First-principles data

We ran MACE-MPA-0 (machine-learned potential) on FePt2Li [No. 123] (remark: not the ground state; without LO-TO splitting) and found that its highest phonon wavenumber at q = 0 (without LO–TO splitting) is 407 cm⁻¹.

When ordered Ge0.375Si0.625 [No. 156] is calculated with GFN1-xTB (tight binding) (remark: without LO-TO splitting), the highest phonon wavenumber at q = 0 (without LO–TO splitting) is 438 cm⁻¹.

We ran DFT-PBE on B3N2P [No. 44] (remark: without LO-TO splitting) and found that its highest phonon wavenumber at q = 0 (without LO–TO splitting) is 984 cm⁻¹.

When unstrained BaO (Fm-3m) is measured, the highest zone-centre phonon is 146 cm⁻¹ (infrared TO mode). When BaO [No. 129] (with the lattice vectors of PbO) is calculated with rev-vdW-DF2 (remark: without LO-TO splitting), the highest phonon wavenumber at q = 0 (without LO–TO splitting) is 464 cm⁻¹.

We ran DFT-PBEsol on InGaO3 II (remark: without LO-TO splitting) and found that its highest phonon wavenumber at q = 0 (without LO–TO splitting) is 648 cm⁻¹.

We ran DFT-PBE on ZnSiN2 [No. 160] ((0001) biaxial strain, ε = +0.8%) (remark: without LO-TO splitting) and found that its highest phonon wavenumber at q = 0 (without LO–TO splitting) is 978 cm⁻¹.

We ran DFT-PBE on ordered Mg0.5Zn0.5O [No. 156] (uniaxial strain ε = +3.6% along [0001]) (remark: without LO-TO splitting) and found that its highest phonon wavenumber at q = 0 (without LO–TO splitting) is 507 cm⁻¹.

We ran DFT-PBE on Al2PAs [R3m] (remark: without LO-TO splitting) and found that its highest phonon wavenumber at q = 0 (without LO–TO splitting) is 409 cm⁻¹.

We ran PET-OMAD-S (machine-learned potential) on Cs2PtCl4 [No. 123] (remark: without LO-TO splitting) and found that its highest phonon wavenumber at q = 0 (without LO–TO splitting) is 330 cm⁻¹.

When ordered AlSe0.5S0.5 [No. 187] is calculated with MACE-MPA-0+D3(BJ) (machine-learned potential) (remark: without LO-TO splitting), the highest phonon wavenumber at q = 0 (without LO–TO splitting) is 437 cm⁻¹.

We ran DFT-PBE on Cu2NF [P-4m2] (remark: without LO-TO splitting) and found that its highest phonon wavenumber at q = 0 (without LO–TO splitting) is 633 cm⁻¹.

When TaTiC [No. 156] is calculated with PET-OMat-S (machine-learned potential) (remark: without LO-TO splitting), the highest phonon wavenumber at q = 0 (without LO–TO splitting) is 616 cm⁻¹.

When Ag3In [No. 164] is calculated with PET-OMat-S (machine-learned potential) (remark: without LO-TO splitting), the highest phonon wavenumber at q = 0 (without LO–TO splitting) is 154 cm⁻¹.

We ran vdW-DF on LiCuH2 [No. 123] (remark: without LO-TO splitting) and found that its highest phonon wavenumber at q = 0 (without LO–TO splitting) is 1349 cm⁻¹.

We ran DFT-PBEsol on Al8P3As5 [Pm] (remark: without LO-TO splitting) and found that its highest phonon wavenumber at q = 0 (without LO–TO splitting) is 434 cm⁻¹.

When ordered In0.25Sc0.375Al0.375N [No. 6] is calculated with PET-OMat-S (machine-learned potential) (remark: without LO-TO splitting), the highest phonon wavenumber at q = 0 (without LO–TO splitting) is 714 cm⁻¹.